DFT results

[DFT-LDA] ordered In0.5Al0.5P (#115): lowest q = 0 optical phonon frequency ν_opt (minus sign if imaginary) = 98.48 cm^-1
[DFT (PBEsol)] W (Im-3m): elastic tensor component C44 = 153.1 GPa, Poisson's ratio (Voigt–Reuss–Hill average) = 0.291, polycrystalline longitudinal elastic wave velocity vl = 5.249 km/s, shear sound speed (polycrystalline) = 2.849 km/s, elastic Debye temperature θD = 378.0 K [experimental value: C44 = 151 GPa (bcc, single crystal, 298 K), Poisson's ratio = 0.278, longitudinal speed of sound = 5220 m/s (298 K, annealed), transverse speed of sound = 2.89 km/s (polycrystal, 295 K), Debye temperature = 315 K (average value)]
[DFT (PBEsol)] silica (SiO2) (#139), at 6 GPa: mean atomic volume = 16.9 Å^3/atom [experimental value: SiO2 (P3221) at ambient pressure: volume = 12.58 Å³/atom (298 K, diffraction)]
[DFT (PBEsol)] Sc2AlIn3N6 (#1): mean atomic volume = 14.3 Å^3/atom
[revPBE] MnFePtNi (#47), (100)-plane biaxial strain: +2% (remark: not the ground state): net magnetization = 1.60 μB/atom
[WC] ordered Hf0.5Zr0.5O2 (#12), C2/m-ordered, unlike-pair fraction 25%: computed band gap Eg = 4.05 eV
[DFT (PBEsol)] Cu5Ge2 (#166): a = 4.052 angstrom, unit cell dimension c = 19.71 angstrom, ρ = 8.232 g/cm^3, mean distance to the closest neighbouring atom = 2.435 angstrom
[DFT (PBE)] zinc metastannate (ZnSnO3) (#8): N(EF) = 0.035 states/eV per atom
[MACE-MPA-0 (machine-learned potential)] CsLaSn2O6 (#121): mean atomic volume = 14.4 Å^3/atom
[DFT (PBE)] Mo2CuAl (#123): ρ = 8.004 g/cm^3, mean distance to the closest neighbouring atom = 2.627 angstrom, a = 3.715 angstrom, unit cell dimension c = 4.246 angstrom, avg. NN distance at the Mo site (12 neighbors) = 2.756 angstrom
[PW91] Zr3NbC4 (#221): mean atomic volume = 12.5 Å^3/atom
[DFT (PBEsol)] Co3Au3Sn2 (#38): mean atomic volume = 16.1 Å^3/atom
[MACE-MPA-0 (machine-learned potential)] CoVO4 (#65): Hill shear modulus = 62.61 GPa, aggregate Young's modulus Y (VRH) = 157.9 GPa
[PBE0@PBE] ordered W0.5Mo0.5Se2 (#187), strained +2.4% in shear between [1-100] and [11-20]: computed lowest direct bandgap = 2.643 eV [experimental value: unstrained W0.5Mo0.5Se2 (alloy, P63/mmc): smallest direct gap = 1.56 eV (optical absorption at room temperature)]
[DFT (PBE)] LaSm (#166): mean atomic volume = 37.2 Å^3/atom
[r2SCAN meta-GGA] Mo3SnS8 (#187) (remark: doubtful: it includes the strain energy of another functional's geometry): ΔEf = -0.69 eV per atom